First-principles data

Crystal	Space group	System	measured	Method	Result
U₂OsC₂	I4/mmm, #139	-	-	PBE	total magnetic moment per atom 0.00 μB per atom
GdReO4Br2	I-4m2	-	-	r2SCAN	maximum on-site magnetic moment 6.91 μB; μ_0M_s 0.00 T; lowest energy among non-FM spin configurations, referenced to FM -1 meV per magnetic atom
Mn₂VO₄	I4₁/amd, #141	-	-	r2SCAN+U	formation energy -2.18 eV per atom
BaSrHf₂O₆	Pmc2₁, #26	-	-	r2SCAN	formation energy -3.64 eV per atom
BaHg₂ZnSe₄	I222, #23	-	-	r2SCAN+rVV10	mean atomic volume 27.9 A^3/atom
HeCoF3	P4/mbm	-	-	r2SCAN+U	maximum on-site magnetic moment 3.09 μB; μ_0M_s 0.00 T; lowest energy among non-FM spin configurations, referenced to FM -214.6 meV per magnetic atom
Na₂WTcO₆	P2₁/c, #14	-	-	r2SCAN	mean atomic volume 11.3 A^3/atom
Ag₂VO₂(PO₄)	C2/m, #12	-	-	r2SCAN	calculated minimum direct band gap 2.07 eV
Mn₂Mo₃O₈	P3m1, #156	-	-	r2SCAN	calculated band-gap energy 1.33 eV
Be₉BO₉N	P3m1, #156	-	-	r2SCAN	total magnetic moment per atom 0.00 μB per atom
Co₄Ni₃Pt	R-3m, #166	-	-	r2SCAN	mean atomic volume 11.3 A^3/atom
MoKrI₃	Pmma, #51	-	-	r2SCAN+rVV10	total magnetic moment per atom 0.00 μB per atom
Li₁₂Mg₁₇	I-43m, #217	-	-	r2SCAN	calculated band-gap energy 0.00 eV
K₂TlCl₃	Cmcm, #63	-	-	r2SCAN+rVV10	total magnetic moment per atom 0.00 μB per atom
InTaS₃I	P2₁, #4	-	-	r2SCAN+rVV10	formation energy -0.91 eV per atom
LiMgVF7	P1	-	-	r2SCAN+U	mass density 3.26 g/cc; energy above the convex hull of competing phases 29 meV/atom
ThRhGe₃	I4mm, #107	-	-	r2SCAN	mean atomic volume 19.4 A^3/atom
AlHSiO4	P2/m	-	-	PBE	modulus of rigidity 178 GPa; elastic modulus (E) 426 GPa
AgAuBr₃Cl	Cc, #9	no spin	-	r2SCAN+rVV10	mass density 6.01 g/cc; cohesive energy (E_coh) 2.49 eV per atom
Pd2OF2	I41/amd	-	-	r2SCAN	total magnetic moment per atom 0.00 μB per atom
RaAgSeF	Cmme	-	-	HSE06	total magnetic moment per atom 0.00 μB per atom
Mn2FePd6Cu	I-4m2	-	-	r2SCAN	maximum on-site magnetic moment 4.05 μB; μ_0M_s 0.00 T; Fermi-level spin polarization magnitude 0.0 %; lowest energy among non-FM spin configurations, referenced to FM -111 meV per magnetic atom
NiS2	Pnnm	-	NiS2 (Pa-3): formation enthalpy = -125 kJ/mol, or -0.431 eV per atom	HSE06+D3	formation energy -0.67 eV per atom
Ca₆NiMn₂N₆	R-3, #148	-	-	r2SCAN+rVV10	total magnetic moment per atom 0.00 μB per atom